We ran DFT (r2SCAN) on Cd2SnBi3 (space group #44) and found that its V/N is 37.4 Å³ per atom.
When KMg4P3 (space group #166) is calculated with HSEsol, the V/N is 22.8 Å³ per atom.
When ScBeAl2 (space group Cmcm) is calculated with DFT (r2SCAN), the V/N is 15.7 Å³ per atom.
We ran DFT (r2SCAN) on LaPtAs (space group P63/mmc) and found that its V/N is 22.5 Å³ per atom.
When AgMg2InTe4 (space group #82) is calculated with HSEsol, the V/N is 33.1 Å³ per atom.
When Zr3TaB6 (space group #38) is calculated with DFT-PBE, the V/N is 11.1 Å³ per atom.
We ran r2SCAN+U on FeBrF2 (space group #129) and found that its V/N is 20.2 Å³ per atom.
When TmRu2Sb (space group Fm-3m) is calculated with DFT (r2SCAN), the V/N is 17.1 Å³ per atom.
We ran DFT (r2SCAN) on CoV2O6 (space group P21/c) and found that its V/N is 9.9 Å³ per atom. In experiments on CoV2O6 (C2), the volume is 11.12 Å³/atom (diffraction).
We ran DFT (r2SCAN) on EuGdLuO4 (space group #36) and found that its V/N is 14.5 Å³ per atom.
We ran r2SCAN+rVV10 on Cs2RbMnCl6 (space group #14) and found that its V/N is 31.6 Å³ per atom.
We ran DFT-PBE on KSnF4 (space group #123) and found that its V/N is 15.9 Å³ per atom.
When AgV3S6 (space group #2) is calculated with DFT (r2SCAN), the V/N is 19.7 Å³ per atom.
When CdWCl6 (space group #187) (no spin) is calculated with r2SCAN+D4, the V/N is 34.8 Å³ per atom.
When FeSiS3 (space group #161) is calculated with DFT (r2SCAN), the V/N is 14.9 Å³ per atom.
When L12 Pt3Ga (space group #221) is calculated with DFT (r2SCAN), the V/N is 14.9 Å³ per atom. In experiments on Pt3Ga (P4/mbm), the volume is 14.76 Å³/atom (diffraction).